Simulation summary

crystal	symmetry	system	theory	remark	cell volume per atom [A^3/atom]	lab value
3R-gallium selenide	-	+1.6% uniaxial strain along [11-20]	LDA	-	24	unstrained GaSe (P63/mmc): volume 24.24 Å³/atom (diffraction)
BaRh₂Sn	R3̄m	-0.75% uniaxial strain along [0001]	r²SCAN+SOC	-	25	-
Sc₂Te₂Se	Cc	-	optB86b-vdW	-	28	-
Bi₂Te₅	C2/m	-	MACE-MPA-0+D3(BJ) (machine-learned potential)	doubtful: it relaxed to a cell whose proportions differ from the given one's by over 8%	33	-
CoAl₄	R3̄m	-	PET-OMat-S (machine-learned potential)	-	15	-
La₆ZnGaIn₄	I4/mmm	-	PBEsol	-	28	-
high-temperature tetragonal niobium oxyphosphate	-	+1.6% biaxial strain in the (100) plane	r2SCAN	-	12	unstrained NbPO5 (P4/n): volume 11.97 Å³/atom (298 K, diffraction)
Ba₂ZnH₆	P3̄m1	-	r2SCAN	-	13	-